Calculated properties

Formula; Space group; Case; Functional; Remark; Result; measured
h-ScN; P63/mmc; -; SevenNet-l3i5+D3(BJ) (machine-learned potential); -; volume per atom 13.2 Å3/atom; ScN (Fm-3m): volume 10.94 Å³/atom (diffraction)
LiNbO3-type magnesium metasilicate; -; -; DFT-PBE; without LO-TO splitting; maximum zone-center phonon frequency (no LO-TO splitting) 809 cm⁻¹; MgSiO3 (R-3): highest zone-centre phonon 802 cm⁻¹ (powder, 293 K, Raman spectroscopy)
CdZnW₂O₈ (cadmium zinc tungsten oxide); P2, monoclinic; +1.2% axial strain in the [100] direction; DFT-PBEsol; doubtful; me* 1.86 m_e; -
GeBi₂S₂Te₂; I4̄m2, tetragonal; P = 8 GPa; PET-OMAD-S (machine-learned potential); -; volume per atom 24.0 Å3/atom; -
VMoS2Se2; -; sheet; DFT-PBE; -; calculated Eg 0.00 eV; -
TlAlAs₂ (thallium aluminum arsenide); P4/mmm, tetragonal; P = 1.5 GPa; revPBE; without LO-TO splitting; maximum zone-center phonon frequency (no LO-TO splitting) 215 cm⁻¹; -
W2STe3; P3m1; -; optB88-vdW; -; volume per atom 24.5 Å3/atom; -
cubic perovskite KMnF3; Pm-3m; -; DFT-PBEsol; -; maximum local spin moment 4.382 Bohr magnetons; ordered moment 5.1 μB (perovskite, for Mn, neutron diffraction)